Computed values

## V64Al31SnC32 (P-6m2)
r2SCAN results
mass density: 5.03 g/cm³
energy above the convex hull of competing phases: 1 meV atom⁻¹
crystal binding energy relative to isolated atoms: 5.72 eV atom⁻¹
density of states at the Fermi level: 0.58 per eV per atom

## Sc3GaO6 (R-3)
r2SCAN results
formation enthalpy: -3.41 eV atom⁻¹

## Zr3TlC (Cmcm)
r2SCAN results
elongation of the equilibrium morphology: 1.09
equilibrium crystal shape (ECS) flatness: 1.171
surface area fraction of the dominant form on the equilibrium crystal shape: 28 %
mean surface energy of the equilibrium morphology: 1.75 J/m^2
formation energy of a 5-nanometer particle: -0.335 eV atom⁻¹
sphericity of the Wulff shape: 0.94

## Ni2AsTe2 (P6_3/mmc)
rev-vdW-DF2 results
magnetic moment per atom: 0.00 Bohr magnetons per atom

## monoclinic FeAsO4 (011) (P2_1/c)
r²SCAN+rVV10 results
remark: about 0.6 eV less on a face of like energy
depth of the conduction band minimum below the vacuum level in semilocal DFT: 6.24 eV
ionization potential (semilocal DFT): 8.41 eV

## h-W2N3
r2SCAN results
atomic volume: 11.5 Å^3/atom

## Ag3AsSe4 (P-43m)
r2SCAN results
magnetic moment per atom: 0.00 Bohr magnetons per atom

## LiAlO2 (P4_12_12)
r²SCAN+rVV10 results
atomic volume: 10.3 Å^3/atom
experimental value: volume = 10.52 Å³/atom (diffraction)

## BaPbSi2O6 (Cmcm)
r2SCAN results
modulus of rigidity (G): 37 GPa
modulus of elasticity: 95 GPa

## Cu16Mg7PdGe8Te32 (I-42m)
r²SCAN+rVV10 results
mass density: 5.56 g/cm³
energy above the convex hull of competing phases: 44 meV atom⁻¹
crystal binding energy relative to isolated atoms: 3.34 eV atom⁻¹
density of states at the Fermi level: 0.18 per eV per atom

## Y3Pd2 (10-11) (R-3)
RPBE results
H adsorption energy (RPBE): -0.885 eV
DFT-RPBE CO adsorption energy: -2.53 eV
RPBE adsorption energy of H relative to that of CO: 1.65 eV

## Sc2Hf3N4 (C2/m), point defect V_N[0], nitrogen chemical potential at its upper limit
r2SCAN results
E_f: 4.27 eV